Computed values

Ag (Fm-3m), +1.5% biaxial strain in the (110) plane | SCC-DFTB (tight binding) | average volume per atom 19.5 Å^3/atom [experimental value: unstrained Ag (Fm-3m): volume 17.05 Å³/atom (293 K, diffraction)]
Pb₂SrS₃ (Immm, orthorhombic), at the lattice parameters of Ba₂SrS₃ | SOGGA11 | lowest optical phonon frequency at Γ (imaginary shown as negative) -73.52 cm⁻¹